{"compound": "AlGaSSe₂", "space_group": "#9", "system": "ε_biax = -4.5% in the (001) plane", "method": "PBE0-1/3", "volume [Å³/atom]": 22.3}
{"compound": "GaInLu₂N₅Sc", "space_group": "#44", "method": "SevenNet-0+D3(BJ) (machine-learned potential)", "volume [Å³/atom]": 12.0}
{"compound": "rock-salt TiC", "space_group": "Fm-3m", "system": "-1.5% uniaxial strain along [001]", "experiment": "unstrained TiC (Fm-3m): volume 10.13 Å³/atom (diffraction)", "method": "AM05", "volume [Å³/atom]": 9.8}
{"compound": "S₂SeZn₃", "space_group": "#157", "method": "DFT-r2SCAN", "volume [Å³/atom]": 20.6}